Computed values

[SCAN] MgTaVRh3Sb3 (space group Cm): calculated direct band gap = 1.00 eV
[r2SCAN] yttrium zirconate (space group P-1): calculated direct band gap = 4.78 eV
[r²SCAN+U] CaVO2 (space group R-3m): calculated direct band gap = 2.58 eV
[r²SCAN+rVV10] TeSe2 (space group C2): calculated direct band gap = 0.84 eV
[HSE06] SnS (space group P213): calculated direct band gap = 2.27 eV; vs experimental value: SnS (orthorhombic layered Pmcn, Pnma): smallest direct gap 1.29 eV (300 K, polarised photoluminescence)
[r²SCANh] delafossite cuprous aluminate (space group R-3m): calculated direct band gap = 3.67 eV, density = 5.17 g/cc, formation energy with respect to competing phases = -33 meV per atom; vs experimental value: density 5.06 g/cm³ (delafossite)
[HSE06] barium nickelate (space group P63cm): calculated direct band gap = 3.41 eV, density = 6.10 g/cc, formation energy with respect to competing phases = -12 meV per atom
[r²SCANh] BiInO3 (space group R3c): calculated direct band gap = 4.47 eV, calculated band gap with SOC = 3.87 eV, density = 8.55 g/cc, formation energy with respect to competing phases = 36 meV per atom
[HSE06] LuTh2Si6C2N9 (space group P4bm): calculated direct band gap = 3.21 eV
[HSE06] magnesium telluride (space group F-43m): calculated direct band gap = 3.27 eV, calculated band gap with SOC = 2.99 eV, density = 3.73 g/cc, formation energy with respect to competing phases = -505 meV per atom; vs experimental value: band gap 3.6 eV, band gap 3.5 eV (quoted in the Experimental column of Table 1); MgTe (hexagonal, P63mc): density 3.86 g/cm³
[HSE06] triclinic ruthenium tetraphosphide: calculated direct band gap = 2.13 eV; vs experimental value: band gap 0.64 eV (h, triclinic, powder, 400 to 550 K, thermal gap, twice the resistivity activation energy, resistivity vs temperature)
[HSE06] Zn2GaO2N (space group Cmc21): calculated direct band gap = 2.61 eV, density = 5.79 g/cc, formation energy with respect to competing phases = 19 meV per atom
[r2SCAN] BeAlAsTe (space group R3m): calculated direct band gap = 2.30 eV
[HSE06] RbBiS2 (space group R-3m): calculated direct band gap = 2.44 eV, calculated band gap with SOC = 1.47 eV; vs experimental value: band gap 1.36 eV (300 K, thermal gap)
[HSE06] MgAl2SiP4 (space group Pmc21): calculated direct band gap = 2.50 eV
[r²SCAN+U] TiNbO3N (space group Amm2): calculated direct band gap = 1.92 eV